Calculated properties

| Compound | Space group | System | lab value | Functional | Result |
|---|---|---|---|---|---|
| Rb2AuSb | Cmcm | - | - | HSEsol | calculated Eg (direct) 1.57 eV; calculated band-gap energy (incl. SOC) 1.50 eV; ρ 5.55 g/cc; signed distance to the hull of all other phases (positive above) -40 meV per atom |
| Li3MnIrO5 | C2/m, No. 12 | - | - | r2SCAN meta-GGA | formation energy per atom -1.81 eV/atom |
| K2Ba3S6 | Pmm2, No. 25 | - | - | r2SCAN+rVV10 | calculated electronic band gap 1.80 eV |
| Na3Fe2O5 | P21, No. 4 | - | - | r2SCAN+U | ρ 3.09 g/cc |
| Hf7Ti2N8Cl2 | P-3m1, No. 164 | spin polarization neglected | - | DFT (PBE) | calculated electronic band gap 0.00 eV |
| lithium hexafluorophosphate | P312, No. 149 | - | LiPF6 (R-3): formation enthalpy -2296 kJ/mol (298.15 K) | r2SCAN0 | formation energy per atom -3.05 eV/atom |
| zinc aluminate spinel | Fd-3m, No. 227 | - | linear thermal expansion coefficient 8.72 10⁻⁶/K (spinel) | r2SCAN meta-GGA | mean linear thermal expansion coefficient at 300 K within the full quasi-harmonic approximation (r2SCAN) 5.8 ×10⁻⁶ K⁻¹; percentage of the positive CTE contribution offset by negative-Grüneisen modes at 300 K (r2SCAN) 0.0 % |
| AgBa2InO4 | P4/mmm, No. 123 | - | - | r2SCAN meta-GGA | cell volume per atom 18.6 Å³/atom |
| CsMnFeSe3 | Ama2, No. 40 | - | - | r2SCAN+rVV10 | formation energy per atom -0.91 eV/atom |
| LiGa2IBr6 | P21, No. 4 | - | - | r2SCAN+rVV10 | bulk modulus 10 GPa |
| bismuth telluroiodide | P3m1, No. 156 | - | - | r2SCAN+D4 | cell volume per atom 39.1 Å³/atom |
| ScPt2Al | Fm-3m, No. 225 | - | - | DFT (PBE) | formation energy per atom -1.11 eV/atom |